PBEsol predicts that tetragonal In2GeSe [No. 122] has a ΔE_f of -0.2 eV per atom. r2SCAN+rVV10 predicts that interstitial Zn in Hg2CdSe3 [Cc] (remark: with one Hg atom pushed out of its site, with the framework broken) has a single-atom zinc binding energy in the host of -0.68 eV. r2SCAN predicts that cubic La3SnN [No. 221] has a ΔE_f of -1.1 eV per atom. r2SCAN predicts that tetragonal ScZr2In [No. 139] (face: (1 1 2)) has a γ_(112) for the most stable termination of 1.28 J m-2 and a Φ_(112) (most stable termination) of 3.84 eV. a hydrogen-like model (on r2SCAN's band mass) gives a K_Cd center in monoclinic Cu2CdGeTeS3 [No. 8] (remark: a hydrogen-like estimate) an E_A − E_V of 0.05 eV and a min(E_T − E_V, E_C − E_T) for the deepest defect level of 0.05 eV. r2SCAN predicts that the tetragonal Zr2BN(001) surface [No. 141] has an electron work function of 3.8 eV. PET-MAD, on structures that it relaxed and DFT didn't gives the rhombohedral Mn3WO6(01-12) surface [No. 148] (remark: on (01−12), O next to Mn, H to Mn and O) a H2O dissociation barrier from the adsorbed state, with energies and relaxed structures from a machine-learned interatomic potential of 0.32 eV and a transition-state energy for H2O dissociation (MLIP energies and geometries) of -1.30 eV. r2SCAN gives orthorhombic YMnSn2 [No. 55] a mass per unit volume of 6.83 g cm⁻³, a decomposition energy ΔE_d (compound minus competing phases) of -17 meV per atom, a cohesive energy of 3.96 eV per atom and a density of states at the Fermi energy of 0.47 per eV per atom. HSE06 predicts that orthorhombic CaInBr3 [No. 63] has a calculated minimum direct band gap of 4.12 eV. DD-r2SCANH with spin-orbit coupling gives zinc-blende GaP [No. 216] an E_g^dir − E_g (DD-r2SCANH) of 0.56 eV. r2SCAN gives orthorhombic Sc2NiP [No. 38] a ΔE_f of -1.1 eV per atom. r2SCAN gives tetragonal Na4NpSe5 [No. 87] an equilibrium crystal shape (ECS) elongation of 1.22, a degree of flatness of the equilibrium particle shape of 1, an area fraction of the dominant facet family in the Wulff shape of 69 %, a Wulff-averaged surface energy of 0.27 J m-2, a formation energy of a 5 nm nanoparticle of -1.194 eV per atom and a sphericity of the equilibrium crystal shape of 0.82. r2SCAN predicts that monoclinic SnGeTe2 [No. 6] has a calculated electronic band gap of 0.2 eV. the study of doping limits (r2SCAN+rVV10, against HSE06's band edges) predicts that hexagonal LiBC [No. 194] has an n-type pinning energy below the CBM of -1.05 eV, a lowest Fermi level attainable by p-type doping, referenced to the VBM of -0.66 eV and a larger of the doping-limit offsets E_C − E_lim(n) and E_lim(p) − E_V of -0.66 eV. r2SCAN gives hexagonal La23AuAl72 [No. 187] a volume per atom of 22 Å3/atom. r2SCAN+rVV10 gives the monoclinic Ba2ZnO3(10-1) surface [No. 15] a γ_surf of 0.8 J m-2. r2SCAN predicts that the hexagonal AlB2(0001) surface [No. 191] has a H2O adsorption energy ΔE_ads in the molecular state from r2SCAN of -0.78 eV. r2SCAN predicts that tetragonal Fe4Ni5 [No. 123] has a magnetization M of 1.7 μB/atom. r2SCAN gives KCrO2 [P63/mmc] a magnetization M of 0.0 μB/atom. r2SCAN predicts that Zn3P2S8 [P-4n2] has a volume per atom of 21 Å3/atom. When Zn3P2S8 (P-4n2) is measured, the volume is 21.31 Å³/atom (diffraction). r2SCAN+rVV10 gives tetragonal AgAlSiTe4 [No. 82] a ΔE_f of -0.3 eV per atom. r2SCAN gives triclinic KSrCeBiO6 [No. 2] a ΔE_f of -2.4 eV per atom. r2SCAN+rVV10 gives tetragonal Ag2CdSiO4 [No. 82] a magnetization M of 0.0 μB/atom. r2SCAN gives orthorhombic Ca2ScO3 [No. 71] an equilibrium crystal shape (ECS) elongation of 1.06, a degree of flatness of the equilibrium particle shape of 1.06, an area fraction of the dominant facet family in the Wulff shape of 28 %, a Wulff-averaged surface energy of 0.754 J m-2, a formation energy of a 5 nm nanoparticle of -3.055 eV per atom and a sphericity of the equilibrium crystal shape of 0.90.